First-principles data

Calculations on a neutral vacancy on the Ge sublattice (V_Ge) in SiGe [Imm2, No. 44] (-1% biaxial strain in the (001) plane ({100} in the parent tetragonal cell), 32-atom supercell) with PBEsol yield an avg. 1NN radial relaxation around the defect (+ outward, − inward) of -0.306 Å and a max. displacement of host atoms of 0.481 Å.

With PBE, we obtain for Ag3Cl2Br(100) surface [Immm, No. 71] (thickness t = 8.0 Å) an E_vac − E_VBM of 5.79 eV.

With PET-OMat-S (machine-learned potential), we obtain for Hf3CN2 [Immm, No. 71] a formation energy from the elements of -1.59 eV per atom.

Calculations on CoAg2Cu [Cm, No. 8] with PBEsol yield a DOS within ~0.4 eV of EF of 0.943 states/eV per atom, a DOS spin polarization near EF of -66.91 % and a maximum local spin moment of 1.703 Bohr magnetons.

Calculations on Zn at the Al position (Zn_Al) in InAlP2 [I-4m2, No. 119] (1 out of 8) with LAK yield a calculated largest Eg near the Fermi energy of 1.941 eV and a calculated energy separation between the highest filled and lowest empty states of 0.000 eV. In the lab, Al0.5In0.5P (alloy, F-43m) shows a smallest direct gap of 2.69 eV (film, 5 K).

With r²SCAN, we obtain for GeSb2Se4 [R-3m, No. 166] (+1.5% biaxial strain in the (0001) plane, indexed on the ordered cell) a DOS within ~0.4 eV of EF of 0.394 states/eV per atom.

Calculations on a (111) slab of manganese (Mn) [Fm-3m, No. 225] (thickness t = 14.2 Å) with PBE (remark: doubtful) yield a specific surface energy of 2.55 J m⁻².

Calculations on a neutral vacancy on the Mo sublattice (V_Mo) in molybdenite (molybdenum disulfide) [P63/mmc, No. 194] (24-atom cell, S-rich growth conditions) with LDA (remark: doubtful: it includes the strain energy of another functional's geometry) yield a defect formation enthalpy ΔHf of 3.84 eV.